PtTe in #160 / r2SCAN+rVV10 / calculated energy gap: 0.00 eV [measured: PtTe (orthorhombic): band gap = 0 eV (a metal, no gap)]
CaHgCl₄ in #88 / G0W0 with spin-orbit coupling / calculated energy gap: 4.95 eV
ScCl₂F in #71 / HSE06 / calculated energy gap: 5.00 eV
Zr₂TiVSb₂ in #115 / r2SCAN / calculated energy gap: 0.00 eV
TiOBr₂ in #44 / HSE06 / calculated energy gap: 2.64 eV
NaLi₂Sm₂Tl₄ in #139 / r2SCAN (remark: 4f levels left out) / calculated energy gap: 0.00 eV
Li₂ZnF₄ in #12 / HSE06 / calculated energy gap: 7.62 eV
NaHoTi₂O₆ in #11 / HSE06 (remark: 4f levels left out) / calculated energy gap: 3.87 eV
ZrSnS₃ in #62 / r2SCAN+rVV10 / calculated energy gap: 1.13 eV [measured: band gap = 1.16 eV (powder, optical measurement)]
PdCu₃H in #221 / r2SCAN / calculated energy gap: 0.00 eV
Mn₂TlAsSe in #107 / r2SCAN / calculated energy gap: 0.86 eV
Cs₂PtI₆ in #225 / G0W0 with spin-orbit coupling / calculated energy gap: 1.76 eV [measured: optical gap = 1.3 eV (powder, UV-vis-NIR with integrating sphere)]
zircon-type ThSiO₄ / HSE06 / calculated energy gap: 6.92 eV
sulvanite-type Cu₃TaSe₄ / HSE06 / calculated energy gap: 2.47 eV [measured: band gap = 2.36 eV (powder, optical measurement)]
tetragonal BaO₂ / an optimally tuned hybrid with spin-orbit coupling / calculated energy gap: 5.13 eV
NbMoO₅(OH) in #1 / HSE06 / calculated energy gap: 3.41 eV